Calculations on the (010) surface of Ga2AlAs3 (space group Imm2) (12.1 Å film) with DFT-LDA yield an electron affinity χ of 4.45 eV. Calculations on the ordered Na0.5Li2.5P (11-20) surface (space group P3m1) (6.5 Å film) with DFT (PBEsol) yield a γ_surf of 0.69 J m-2. With DFT (PBE), we obtain for Si_P in wurtzite BP (1 in 18) a unit-cell edge length a of 3.201 Å, a c-axis lattice parameter of 5.321 Å, an average distance from the dopant site to its 4 nearest neighbors of 2.023 Å and a relative change in volume per atom of 0.324 %. With PBE+D3(BJ), we obtain for a freestanding sheet of TiZrPTe2 (space group R3m) (1 layer) a N(E) within ~0.2 eV of E_F of 0.481 states/eV per atom. Calculations on ZnWO4 (space group P2/c) with MS2 yield a theoretical smallest valence-to-conduction band gap at the same k-point of 3.014 eV. With DFT-LDA, we obtain for neutral Ga_As (next to 3 Ga and 1 In) in InGa2SbAs2 (space group P3m1) (24-atom cell, from the pure elements) a defect formation enthalpy ΔH_f of 1.37 eV. Calculations on the VMoN2 (10-10) surface (space group P-3m1) (7.2 Å film) with r2SCAN meta-GGA yield a vacuum work function of 4.43 eV. Calculations on Sn_Ge in Zr5Ge3 (space group P6_3/mcm) (16.7% Sn) with DFT (PBEsol) yield a unit-cell edge length a of 8.080 Å, a c-axis lattice parameter of 5.585 Å, an average distance from the dopant site to its 11 nearest neighbors of 2.996 Å and a relative change in volume per atom of 2.478 %. Calculations on a freestanding sheet of NbSSe (space group P6_3mc) (1 layer) with rev-vdW-DF2 yield a N(E) within ~0.2 eV of E_F of 0.940 states/eV per atom. Calculations on the tetragonal ZrO2 (100) surface (9.1 Å film) with DFT (PBE) yield a theoretical E_g of 2.90 eV. Experimentally, bulk ZrO2 (tetragonal, P42/nmc) has a band gap of 5.8 eV. With r2SCAN+rVV10, we obtain for the YScInN3 (010) surface (space group Imm2) (7.0 Å film) a VBM depth below vacuum of 4.01 eV. Calculations on the ordered ZnSe0.2Te0.8 (100) surface (space group I-4) (4.7 Å film) with DFT (PBE) (remark: doubtful: it includes the strain energy of another functional's geometry) yield a γ_surf of 0.41 J m-2. Calculations on Ga_Pb in tetragonal PbTiO3 (space group P4mm) (1 in 6) with DFT (PBEsol) yield an energy of substitution of 0.98 eV. With MACE-MPA-0 (machine-learned potential), we obtain for PdPb2 (space group I4/mcm) a ΔH_f of -0.21 eV atom⁻¹. With EAM (force field), we obtain for the CoNiCu (11-20) surface (space group P3m1) (6.2 Å film) a γ_surf of 2.00 J m-2. Calculations on Hf2Zr2N3 (space group R3m) with DFT (PBE) (remark: doubtful) yield a N(E) within ~0.4 eV of E_F of 0.427 states/eV per atom. With optB86b-vdW, we obtain for a neutral S vacancy (site 5 of 6) in WMo3S6Se2 (space group Cm) (24-atom cell, from the pure elements) (remark: doubtful: it includes the strain energy of another functional's geometry) a defect formation enthalpy ΔH_f of 3.24 eV. Calculations on the Pb4SnSe5 (010) surface (space group R-3m) (8.6 Å film) with LAK (remark: doubtful: it includes the strain energy of another functional's geometry) yield a γ_surf of 0.19 J m-2. Calculations on CeAuSn (space group P6_3mc) with DFT (PBE) yield a unit-cell edge length a of 4.800 Å and a c-axis lattice parameter of 7.642 Å. Experiment gives it a = 4.727, c = 7.716 Å (diffraction). Calculations on the InGaAlAs3 (010) surface (space group Imm2) (6.2 Å film) with HSE06@PBE yield a theoretical smallest valence-to-conduction band gap at the same k-point of 1.380 eV. Calculations on the alpha-cristobalite-like CO2 (100) surface (8.0 Å film) with DFT-LDA yield an electron affinity χ of 4.14 eV. With MACE-MPA-0 (machine-learned potential), we obtain for MoN (space group P6_3/mmc) a ΔH_f of -0.40 eV atom⁻¹. As measured, MoN (phase not stated) has a formation enthalpy of -70 kJ/mol. Calculations on the MgHg2S3 (11-20) surface (space group P3m1) (6.2 Å film) with HSE06@PBE yield a VBM depth below vacuum of 6.39 eV. With DFT (PBEsol), we obtain for the cubic ScN (001) surface (9.0 Å film) (remark: doubtful: the gap is so narrow that the bands may be crossed or inverted) a theoretical E_g of 0.03 eV. In experiments on bulk ScN (Fm-3m), the band gap is 0.9 eV.